Calculated properties

With HSE06+D3, we obtain for hexagonal Kr [P6₃/mmc] a cell volume per atom of 56.6 A^3/atom. With DFT-PBEsol, we obtain for tetragonal Ag₂Hg₅V [I4/mmm] a net spin moment of 0.36 μB per atom. With DFT-PBEsol, we obtain for cubic Mo [Im3̄m] (-2.25% (111) biaxial strain) a cell volume per atom of 15.0 A^3/atom. In the lab, unstrained Mo (Im-3m) shows a volume of 15.59 Å³/atom (diffraction). With AM05, we obtain for tetragonal WCs₄O₅ [I4] a calculated electronic band gap of 2.84 eV. With DFT-r2SCAN, we obtain for orthorhombic IrMo₃Ta₄ [Pmmm] (+1.6% (001) biaxial strain) a cell volume per atom of 16.7 A^3/atom. With HSE06+D3(BJ), we obtain for monoclinic C₄H₃BrN₂ [P2₁/c] (2 GPa) a cell volume per atom of 10.9 A^3/atom. In the lab, C4H3BrN2 (P21/c) at ambient pressure shows a volume of 12.61 Å³/atom (193 K, diffraction). Calculations on rhombohedral Y₂O₃ [R3̄c] with DFT-r2SCAN yield a cell volume per atom of 14.6 A^3/atom. Experimentally, Y2O3 (Ia-3) has a volume of 14.87 Å³/atom (diffraction). Calculations on IrGa2Al6 [P-62m] with WC yield an E_form of -0.27 eV per atom. With OFR2, we obtain for triclinic C₇H₇ClO₄ [P1̄] (0.5 GPa) (remark: doubtful) an average electron effective mass of 6.64 m_0. With DFT-HSE06, we obtain for Cu5Si [P-62m] (remark: doubtful: it includes the strain energy of another functional's geometry) an E_form of -0.04 eV per atom. Calculations on orthorhombic PtCu₄Ag₂ [Imm2] (uniaxially strained by +2.4% along [100]) with EAM (force field) (remark: doubtful: it relaxed to a cell whose proportions differ from the given one's by over 8%) yield a cell volume per atom of 14.0 A^3/atom. With DFT-PBEsol, we obtain for cubic AlIrZrBe [F4̄3m] a C44 of 89.65 GPa, an isotropic Poisson ratio (VRH) of 0.353, a longitudinal sound velocity v_l (polycrystalline) of 5.295 km s⁻¹, a transverse sound velocity v_t of the polycrystalline aggregate of 2.521 km s⁻¹ and a θ_D from elastic constants of 344.6 K. Calculations on trigonal La₂NBr₂ [P3̄m1] with MACE-MPA-0 (machine-learned potential) (remark: doubtful: it includes the strain energy of another functional's geometry) yield an E_form of -1.79 eV per atom. Calculations on monoclinic C₂H₆Cd [P2₁/c] with HSE06+D3 yield a cell length a of 7.320 Å, a b lattice parameter of 7.529 Å, a lattice constant c of 8.135 Å, a volumetric mass density of 2.414 g/cm³, a mean nearest-neighbour (NN) spacing of 1.208 Å and a conventional unit-cell parameter β of 119.0 °. Calculations on trigonal PtSn₂S₃Se₃ [P3m1] with MACE-MPA-0+D3(BJ) (machine-learned potential) yield an E_form of -0.45 eV per atom. With DFT (LDA), we obtain for tetragonal Pt₆IrFe [I4/mmm] a net spin moment of 0.52 μB per atom. Calculations on monoclinic SnZnAg₂STe₃ [Cm] (under biaxial strain of +2% in the (001) plane, other dimensions fixed) with PBE0 yield a calculated electronic band gap of 0.99 eV. Calculations on tetragonal Ni₂NpGe₂ [P4/mmm] (uniaxially strained by +1.5% along [001]) with PBEsol+SOC yield a calculated electronic band gap of 0.00 eV. Calculations on monoclinic Mo₄SSe₃Te₄ [Cm] with DFT (LDA) yield an average electron effective mass of 0.56 m_0. Calculations on rhombohedral Ge₄S₂SeTe [R3m] (R3m ordering, 10% unlike pairs) with DFT-r2SCAN yield a cell volume per atom of 23.4 A^3/atom. With DFT-PBEsol, we obtain for tetragonal Gd₃Se₂F₄ [I4/mmm] a transverse sound velocity v_t of the polycrystalline aggregate of 2.241 km s⁻¹ and a θ_D from elastic constants of 289.4 K. With DFT-r2SCAN, we obtain for Co2PtCu8 [C2/m] a cell length a of 13.11 Å, a b lattice parameter of 3.709 Å, a lattice constant c of 5.522 Å, a volumetric mass density of 10.41 g/cm³, a mean nearest-neighbour (NN) spacing of 2.486 Å and a conventional unit-cell parameter β of 102.5 °. Calculations on TiTa2VS8 [P2/m] with HSE06+D3(BJ) yield a net spin moment of 0.16 μB per atom. Calculations on TlCrO2Cl2 [Pmm2] (spins alternating (010) planes) with PBE0 yield a max. atomic spin moment m_s of 2.652 μB. With OFR2, we obtain for MoCo3Si4 [R3] (-0.5% biaxial strain in the (0001) plane) a calculated electronic band gap of 0.00 eV. Calculations on monoclinic GaZnAgS₃ [Cm] (+1% (001) biaxial strain) with DFT-PBEsol yield a cell volume per atom of 20.5 A^3/atom. With DFT-PBEsol, we obtain for tetragonal Sn₂SrBa₂O₇ [I4/mmm] (15 GPa) a calculated electronic band gap of 3.02 eV. With r2SCAN+D3(BJ), we obtain for hexagonal VNb₃Se₈ [P6̄m2] a net spin moment of 0.31 μB per atom. With HSEsol, we obtain for orthorhombic IrFeN₄ [P2₁2₁2] a calculated electronic band gap of 0.00 eV. With DFT-r2SCAN, we obtain for tetragonal Ag₅F₄I [I4/m] (+0.75% (001) biaxial strain) a calculated smallest valence-to-conduction band gap at the same k-point of 1.058 eV. Calculations on rhombohedral Rh₃Co₃Ti₂ [R3̄m] with DFT-PBEsol yield an E_form of -0.42 eV per atom. Calculations on orthorhombic Al₃Ni [Pmmm] (-0.8% (010) biaxial strain) with DFT-HSE06 yield a N(E) within ~0.2 eV of E_F of 0.301 states/eV per atom and a ⟨v_F⟩ of 9.835 10⁵ m/s.